{"formula": "In2GeS", "sg": "I-42d", "xc": "r2SCAN meta-GGA", "V/N [Å^3/atom]": 27.8}
{"formula": "NiCu2", "sg": "I4/mmm", "case": "-2.4% uniaxial strain along [110]", "xc": "optPBE-vdW", "V/N [Å^3/atom]": 11.6}
{"formula": "ordered Ga0.25Al0.75Sb0.25As0.75", "sg": "R3m", "case": "-3.6% uniaxial strain along [1-100]", "xc": "DFT (PBEsol)", "V/N [Å^3/atom]": 23.8}
{"formula": "LuSe4Ta", "sg": "C2/c", "xc": "N12", "V/N [Å^3/atom]": 23.3}
{"formula": "PdPtSe4", "sg": "P2_1/c", "case": "+3% biaxial strain in the (001) plane", "xc": "optB88-vdW", "V/N [Å^3/atom]": 22.3}
{"formula": "CdMn2O6Sn", "sg": "R3", "xc": "HSE06 hybrid DFT", "V/N [Å^3/atom]": 11.5}
{"formula": "antiperovskite AlCY3", "xc": "PET-OMAD-S (machine-learned potential)", "V/N [Å^3/atom]": 22.6}
{"formula": "AsB2P", "sg": "P-4m2", "xc": "GFN1-xTB (tight binding)", "V/N [Å^3/atom]": 12.5}
{"formula": "AgAu3", "sg": "Cmmm", "xc": "DFT (PBEsol)", "V/N [Å^3/atom]": 16.9}
{"formula": "lead(II) selenide", "sg": "P6_3/mmc", "xc": "PET-OMAD-S (machine-learned potential)", "V/N [Å^3/atom]": 28.8, "experiment": "PbSe (Fm-3m): volume = 28.45 Å³/atom (120 K, diffraction)"}
{"formula": "copper", "sg": "R-3m", "xc": "DFT (PBEsol)", "V/N [Å^3/atom]": 11.3, "experiment": "Cu (Fm-3m): volume = 11.81 Å³/atom (diffraction)"}
{"formula": "AuCu4Hf", "sg": "F-43m", "case": "at 4 GPa", "xc": "r2SCAN meta-GGA", "V/N [Å^3/atom]": 13.3}
{"formula": "NaAuS2", "sg": "Pmmm", "xc": "DFT-LDA", "V/N [Å^3/atom]": 21.1}
{"formula": "Sr4ZrPb3O12", "sg": "P-1", "xc": "CHGNet 0.3.0 (machine-learned potential)", "V/N [Å^3/atom]": 15.1}
{"formula": "CdMgSeTe2Zn", "sg": "C2", "xc": "DFT (PBEsol)", "V/N [Å^3/atom]": 29.4}
{"formula": "Bi2Ga3In2N3", "sg": "R3m", "xc": "PET-MAD-S 1.6 (machine-learned potential)", "V/N [Å^3/atom]": 19.6}
{"formula": "ordered Sc0.5Ga0.25Al0.25N", "sg": "I-4", "xc": "DFT (PBEsol)", "V/N [Å^3/atom]": 12.5}
{"formula": "dicobalt silicide", "sg": "P6_3/mmc", "xc": "HSE06 hybrid DFT", "V/N [Å^3/atom]": 10.2, "experiment": "Co2Si (Pnma): volume = 10.89 Å³/atom (diffraction)"}
{"formula": "InMg2Zr", "sg": "P4/mmm", "xc": "SOGGA11", "V/N [Å^3/atom]": 22.7}
{"formula": "CdWN2", "sg": "P63/mmc", "xc": "GAM", "V/N [Å^3/atom]": 12.2}
{"formula": "As3Bi2Ga3In2", "sg": "R3m", "xc": "N12", "V/N [Å^3/atom]": 28.6}
{"formula": "K2PtSe2", "sg": "Immm", "xc": "AM05", "V/N [Å^3/atom]": 27.2}
{"formula": "ordered InSe0.25S0.75", "sg": "Cm", "case": "+0.5% biaxial strain in the (100) plane", "xc": "rVV10", "V/N [Å^3/atom]": 28.5}
{"formula": "NbW2", "sg": "Cmcm", "case": "+2.4% biaxial strain in the (100) plane", "xc": "r2SCAN meta-GGA", "V/N [Å^3/atom]": 17.0}
{"formula": "La2AgZn3", "sg": "P-6m2", "xc": "HISS+SOC", "remark": "doubtful: it relaxed to a cell whose proportions differ from the given one's by over 8%", "V/N [Å^3/atom]": 24.2}
{"formula": "Hf2InN", "sg": "R3m", "xc": "DFT (PBEsol)", "V/N [Å^3/atom]": 16.4}
{"formula": "InGa4P2As3", "sg": "R3m", "case": "-1.2% biaxial strain in the (0001) plane", "xc": "r2SCAN meta-GGA", "V/N [Å^3/atom]": 22.4}
{"formula": "CoGeSn", "sg": "F-43m", "xc": "MS0", "V/N [Å^3/atom]": 16.8}
{"formula": "GeHfP", "sg": "P4/nmm", "xc": "PET-MAD-S 1.6 (machine-learned potential)", "V/N [Å^3/atom]": 17.6}
{"formula": "AgCu3Nb8", "sg": "I4mm", "xc": "PET-OMAD-S (machine-learned potential)", "V/N [Å^3/atom]": 16.1}
{"formula": "Al3Fe2", "sg": "P-3m1", "xc": "r2SCAN meta-GGA", "V/N [Å^3/atom]": 14.6}
{"formula": "PdSn", "sg": "P63/mmc", "xc": "DFT (PBEsol)", "V/N [Å^3/atom]": 19.7, "experiment": "PdSn (Pnma): volume = 18.74 Å³/atom (diffraction)"}